Mg3Pd2AuH3 [Pmmm] by DFT-r2SCAN → ΔHf -0.42 eV atom⁻¹
tetragonal Be2 Cu1 Pt1 [I4/mmm, No. 139] by DFT-r2SCAN → mass density 10.80 g/cc, decomposition energy ΔEd (compound minus competing phases) 25 meV per atom, density of states at the Fermi energy 0.29 per eV per atom
KNaGa2Se4 [I422] by r2SCAN+rVV10 (remark: without LO-TO splitting) → highest optical phonon frequency at Γ 281 1/cm
γ-LiBO2 by DFT-HSE06 → calculated lowest direct bandgap 9.29 eV; vs experiment: LiBO2 (P21/c): optical gap = 7.56 eV (vacuum-UV transmission cutoff)
hexagonal Tc [P63/mmc, No. 194], spin polarisation off by DFT-r2SCAN → volume per atom 14.2 Å³ per atom
trigonal Nb2CH [P3m1, No. 156] by isotropic Eliashberg theory in PBEsol → superconducting transition temperature from isotropic Eliashberg theory 0.0 K
orthorhombic CaCl2 [Pnnm] by DFT-r2SCAN → highest zone-centre vibrational wavenumber excluding the longitudinal-optical (LO) shift 250 1/cm, dominant Raman peak position (120–400 cm⁻¹ window) 207 1/cm, scattering efficiency S of the strongest band at Raman shifts from 120 to 400 cm⁻¹ 13.4 10⁻⁹ per cm and steradian, combined scattering efficiency of all Raman peaks from 120 to 400 cm⁻¹ (longitudinal optical phonons omitted) 33.4 10⁻⁹ per cm and steradian, area of the most intense Raman band in the 120–400 cm⁻¹ range as a percentage of the full-spectrum area 37 %
rhombohedral Cl6 Te1 Tl2 [R-3, No. 148] by G0W0 with the Bethe-Salpeter equation (from r2SCAN) (remark: estimated for the indirect exciton, with the direct one at 3.80 eV) → calculated G0W0+BSE optical gap 3.60 eV
orthorhombic Au1 Bi1 Na2 [Cmcm, No. 63] by DFT-r2SCAN → r2SCAN product of volumetric thermal expansion coefficient and isothermal bulk modulus at room temperature 2.47 MPa/K
trigonal K2 Pb1 Sb2 Sn1 [P3m1, No. 156] by r2SCAN+rVV10 → ΔHf -0.42 eV atom⁻¹
hexagonal Al1 Ba2 Ga1 Ge2 [P-6m2, No. 187] by r2SCAN+rVV10 → ΔHf -0.62 eV atom⁻¹
hexagonal Cl2 I1 K1 [P63/mmc, No. 194], gap: HSE06, wavelength: 589, thickness: 500 by PBE with independent particles and HSE06's gap → ion-clamped dielectric constant within the independent-particle approximation (IPA) 3.11
tetragonal Ca1 Ga2 Zn2 [I4/mmm, No. 139] by DFT-r2SCAN → mass density 5.48 g/cc, cohesive energy 2.51 eV atom⁻¹, density of states at the Fermi energy 0.33 per eV per atom
rhombohedral In1 K1 O2 [R-3m, No. 166] by DFT-r2SCAN → mass density 5.33 g/cc, decomposition energy ΔEd (compound minus competing phases) -117 meV per atom, cohesive energy 4.05 eV atom⁻¹
Na2Zn2AsP [P-6m2] by DFT-r2SCAN → ΔHf -0.54 eV atom⁻¹
K2TeSe2 [Immm] by DFT-HSE06 → calculated lowest direct bandgap 1.20 eV
BiSbS2I2 [Pmn21] by r2SCAN+rVV10 (remark: without LO-TO splitting) → highest optical phonon frequency at Γ 325 1/cm
monoclinic Hg1 I4 Zn1 [P21/m, No. 11] by r2SCAN, averaged at 300 K → mean hole effective mass mh* 1.05 mₑ
zinc-blende InP [F-43m] by r2SCAN+rVV10 → volume per atom 25.5 Å³ per atom; vs experiment: volume = 25.27 Å³/atom (diffraction)
Ca2CuN2 [I4/mmm] by DFT-r2SCAN → width of the hyperbolic energy window 0.29 eV, CIELAB chroma C*ab 11, lightness L* 49, CIELAB a* -5, b* -10, lowest of the three principal plasma energies 1.90 eV
monoclinic Cu1 Mn7 Si13 [Cc, No. 9] by DFT-r2SCAN → ΔHf -0.17 eV atom⁻¹
monoclinic S1 Sn1 [P21/m, No. 11] by vdW-DF-cx → magnetization M 0.00 μ_B/atom
cubic Ba1 Nb2 O6 Sr1 [Fm-3m, No. 225] by DFT-r2SCAN → mass density 6.24 g/cc, decomposition energy ΔEd (compound minus competing phases) 6 meV per atom, cohesive energy 6.47 eV atom⁻¹, density of states at the Fermi energy 0.24 per eV per atom
tetragonal B2 Ir5 Sc2 Ti1 [P4/mbm, No. 127] by DFT-r2SCAN → highest zone-centre vibrational wavenumber excluding the longitudinal-optical (LO) shift 552 1/cm, minimum optical vibrational frequency 88 1/cm, frequency ω for in-phase motion of scandium and its periodic copies 228 1/cm